First-principles data

crystal; functional; formation enthalpy [eV/atom]; experiment
cubic O3SrTi; SevenNet-l3i5+D3(BJ) (machine-learned potential); -3.24; formation enthalpy -1653 kJ/mol (perovskite, galvanic cell measurements)